Computed values

MnS2O6F2 (space group P-3) by LDA+U (remark: without LO-TO splitting) => top zone-centre optical mode 1212 1/cm
Ti3CuZn2 (110) (space group P4/mmm, tetragonal), film thickness 5.9 Å by HSE06 => N(E) within ~0.2 eV of E_F 0.777 states/eV per atom
ordered Hf0.5Ti0.5S2 (space group P2_1/m, monoclinic) by M06-2X => theoretical largest eigenvalue gap in the neighborhood of the Fermi level 3.617 eV, theoretical electronic gap between occupied and empty levels 3.617 eV
CaPtP (space group P2_13, cubic), neutral O_{i} defect, 24-atom host supercell by BLYP => N(E) within ~0.4 eV of E_F 0.345 states/eV per atom
Co2AsO4Cl (space group P2_1/m, monoclinic), Mo_{As} defect, sublattice concentration 1/4 by PBEsol => net spin magnetic moment per cell 23 μB, highest spin magnetic moment among all atomic sites 2.429 μB
CdZn2S2Te (space group P3m1, trigonal), neutral Li_{i} defect, 24-atom host supercell by HSE06 => theoretical largest eigenvalue gap in the neighborhood of the Fermi level 1.083 eV, theoretical electronic gap between occupied and empty levels 0.000 eV
Ba4SnS5 (space group I4/m, tetragonal) by SCAN => absorption edge at α = 10 μm⁻¹ 1.860 eV, refractive index n (λ = 589 nm) 1.913, refractive index n (λ = 193 nm) 2.145, optical constant k at λ = 193 nm 1.184
palmierite-type Sr3V2O8, Sn_{V} defect, with 25% tin by r²SCAN+rVV10 (remark: doubtful: the cell's symmetry or starting geometry may have kept it from a lower structure) => highest spin magnetic moment among all atomic sites 0.290 μB
Co2PdNiTe6 (space group R3, rhombohedral), neutral V_{Te} defect (site 2 of 2), 30-atom supercell, referenced to the pure elements by SevenNet-l3i5 (machine-learned potential) => formation enthalpy 1.3 eV
WMo4S4Se6, sheet by HSE06 (remark: doubtful) => ionisation energy 6.0 eV
Rb5RhSeO2 (space group P4/mmm, tetragonal), neutral V_{Rb} defect (13-fold site), 36-atom supercell, referenced to the pure elements by LDA (remark: doubtful: it includes the strain energy of another functional's geometry) => formation enthalpy 1.6 eV
Ni3Cu (110) (space group P4/mmm, tetragonal), film thickness 5.2 Å by PBEsol => magnetization M 0.5 μB/atom
VMoTaO6 (space group P-42_1m, tetragonal) by PBEsol => volume per atom 11 Å³ per atom
MgHfTiO5 (space group Cmc2_1, orthorhombic) by r²SCAN => density 5.611 g/cc, nearest-neighbor distance averaged over all atoms 1.944 Å, a-axis length 3.862 Å, lattice constant b 9.996 Å, unit-cell edge length c 10.14 Å, mean interatomic distance between titanium and its 6 nearest neighbouring atoms 1.995 Å
Fe9PtPd2 (0001) (space group P-3m1, trigonal), film thickness 6.4 Å by r²SCAN => work function φ 4.8 eV
orthorhombic LaTaO4, Gd_{Ta} defect, sublattice concentration 1/4 by PBEsol => net spin magnetic moment per cell 7 μB, highest spin magnetic moment among all atomic sites 6.737 μB
In6HgTe4 (110) (space group P-1, triclinic), film thickness 4.0 Å by r²SCAN => specific surface energy 0.2 J/m²
Cd2HgTe3 (space group Imm2), (010) surface, 6.9 Å film by PBEsol => ionisation energy 5.0 eV
NaTbS2 (space group R-3m, rhombohedral) by PBEsol => theoretical largest eigenvalue gap in the neighborhood of the Fermi level 0.897 eV, theoretical electronic gap between occupied and empty levels 0.187 eV
Ag2CdSiS3Se (010) (space group Cm, monoclinic), film thickness 3.9 Å by HISS+SOC => theoretical minimum direct energy gap 3.531 eV
VPt3 (100) (space group P2_1/m, monoclinic), film thickness 9.4 Å by r²SCAN => N(E) within ~0.2 eV of E_F 0.867 states/eV per atom
SrCa3Ge2 (space group Pmc21), (110) surface, 12.8 Å film by optPBE-vdW => conduction band minimum below the vacuum level 2.5 eV
D03 Fe3Ga (space group Fm-3m, cubic) by v2-sregTM => highest spin magnetic moment among all atomic sites 2.330 μB [experimental value: ordered moment 1.7 μB (for Fe)]
Ag5Al (space group Cmmm, orthorhombic) by PET-MAD-S 1.6 (machine-learned potential) => volume per atom 17 Å³ per atom
Sb2AsTeSe (space group C2/m) by r²SCAN (remark: doubtful: it includes the strain energy of another functional's geometry) => E_form -0.1 eV per atom
Sc3Ru2IrAl3 (space group P-62m), (10-10) surface, 5.9 Å film by PET-OMat-S (machine-learned potential) => specific surface energy 1.6 J/m²
HfTi5Nb2N8 (space group I4/mmm, tetragonal), Fe_{Ti} defect (site 1 of 2), with 20% iron by TASK => N(E) within ~0.4 eV of E_F 0.382 states/eV per atom, DOS spin polarization near E_F -4.26 %, net spin magnetic moment per cell 2.949 μB, highest spin magnetic moment among all atomic sites 3.329 μB
Hf2CrN3 (001) (space group Immm, orthorhombic), film thickness 4.6 Å by HSE06 => magnetization M 0.6 μB/atom
ω-WB2 by HSE12s => N(E) within ~0.4 eV of E_F 0.214 states/eV per atom
SrPd2Sb2, (100) film, about 14 Å thick, with Pt for the outermost Pd by r²SCAN => work function φ 4.1 eV
ordered KI0.5Br1.5 (space group C2/m, monoclinic) by HSE06 (remark: doubtful: it includes the strain energy of another functional's geometry) => excess enthalpy over a mechanical mixture of C2/m KBr2 and C2/m KI2 -79.14 meV/atom
PdNi4Cu3 (space group P2/c, monoclinic) by r²SCAN => N(E) within ~0.4 eV of E_F 0.868 states/eV per atom, DOS spin polarization near E_F -62.63 %, highest spin magnetic moment among all atomic sites 0.718 μB